First-principles data

At the rev-vdW-DF2 level, wolframite-type ZnMoO4 shows a net magnetic moment μ of 0.00 μB per atom. According to derived from AMSET without the carriers' screening of phonons (r2SCAN's bands fitted to HSE06's, with spin-orbit coupling), and from the phonons' Boltzmann equation (r2SCAN), HgZn3S4 (Pmn21) has a maximum n-type thermoelectric figure of merit at 900 K (κL scaled from 300 K) of 0.245. At the HSE06 level, LiPrO2 (P21/c) shows a theoretical density of 5.91 g/cc and an E_hull (compound itself excluded from the hull) of 10 meV atom⁻¹. According to r2SCAN+rVV10, Ga5Sb3S3 (Pmm2) has a mean atomic volume of 26.4 Å³ per atom. According to r2SCAN, MgIr3 (Imm2) has an E_f of -0.28 eV per atom. According to HSE06, K6SrCl8 (Fm-3m) has a mean atomic volume of 34.2 Å³ per atom. At the r2SCAN level, U2PtC2 (I4/mmm) shows a net magnetic moment μ of 0.65 μB per atom. According to r2SCAN+U, ErVO4 (I41/amd) has a K0 of 150 GPa. Experimentally, it has a bulk modulus of 134 GPa (single crystal, single-crystal XRD in helium).